monoclinic Cr₂Ti₂HfZrN₆ [C2] | MACE-MPA-0 (machine-learned potential) | S-wave velocity of the polycrystalline material 3.539 km s⁻¹ | Debye temperature from elastic constants 545.2 K
orthorhombic CoPd(100) surface [Pmmn], slab thickness = 6.6 Å | DFT (PBEsol) | mean nearest-neighbor separation 2.426 Å | slab thickness d between the centres of the outermost atoms 5.308 Å | minimum interatomic distance 2.362 Å
orthorhombic ordered Hf₀.₅Ti₀.₅O₂(010) surface [P2₁2₁2], slab thickness = 7.6 Å | DFT (PBEsol) | surface energy 1.4 J/m^2
In4AlP2As3 [C2], (100) surface, 18.7 Å film | PET-OMAD-S (machine-learned potential) | surface energy 0.9 J/m^2
rhombohedral MoSeTe [R3m], freestanding sheet, N = 2 layers | DFT-LDA (remark: doubtful) | electron affinity 4.7 eV
trigonal ordered Ge₂.₅Si₀.₅C [P3m1], V(Ge)⁰ center (next to 3 Ge and 1 Si), 32 atoms per supercell, pure elements as reference | DFT (PBE) (remark: doubtful: it includes the strain energy of another functional's geometry) | energy of formation -0.9 eV
orthorhombic HfZrC [Pmn2₁] | DFT (r2SCAN) | DOS near EF (about ±0.2 eV) 0.594 states/eV per atom
orthorhombic ordered PdGe₀.₅Si₀.₅(100) surface [Pmn2₁], slab thickness = 5.2 Å | DFT (PBE) | work function 4.6 eV
rock-salt CsI(001) surface, slab thickness = 11.7 Å | DFT (r2SCAN) | mean nearest-neighbor separation 3.867 Å | slab thickness d between the centres of the outermost atoms 7.757 Å | minimum interatomic distance 3.855 Å
HfC, film with its surfaces parallel to the (001) planes, around 12 angstroms thick, outermost hafnium swapped out for tungsten | WC | DOS near EF (about ±0.2 eV) 0.531 states/eV per atom
tetragonal FeTe | optB88-vdW | DOS near EF (about ±0.2 eV) 0.685 states/eV per atom | mean Fermi speed 3.161 10⁵ m/s | spin polarization around the Fermi energy 16.03 % | highest spin magnetic moment among all atomic sites 2.103 μ_B [experiment: ordered moment 2.3 μB (for Fe, approximate)]
Zr3Cu2Pd2Si2 [Amm2] | SevenNet-l3i5 (machine-learned potential) | arithmetic mean of the Voigt and Reuss shear moduli 44.30 GPa | VRH-averaged elastic modulus E 120.4 GPa | highest Gamma-point phonon wavenumber of the calculated cell 326.5 cm-1 | mixing energy relative to Zr₃Cu₄Si₂ and Zr₃Pd₄Si₂ in the P31m structure -31.28 meV atom⁻¹
Al4P3Sb [Amm2], neutral Sb-on-Al antisite (next to 2 P and 2 Sb), 32-atom cell | DFT (r2SCAN) (remark: doubtful) | total spin moment per cell 0.368 μ_B | highest spin magnetic moment among all atomic sites 0.051 μ_B
hexagonal Ti₂PBr [P6̄m2] | SevenNet-l3i5 (machine-learned potential) (remark: doubtful: it relaxed to a cell whose proportions differ from the given one's by over 8%) | elastic stiffness c44 115.0 GPa | isotropic Poisson ratio (VRH) 0.211 | longitudinal wave velocity of the polycrystalline aggregate 6.373 km s⁻¹ | S-wave velocity of the polycrystalline material 3.856 km s⁻¹ | Debye temperature from elastic constants 499.2 K
orthorhombic Mg₂Hg₂Se₃S [Fmm2] | DFT (PBEsol) (remark: doubtful) | εs 14
orthorhombic DyCoSi [Pnma] | DFT (PBE) | volume per atom 16 Å³/atom [experiment: volume 16.86 Å³/atom (diffraction)]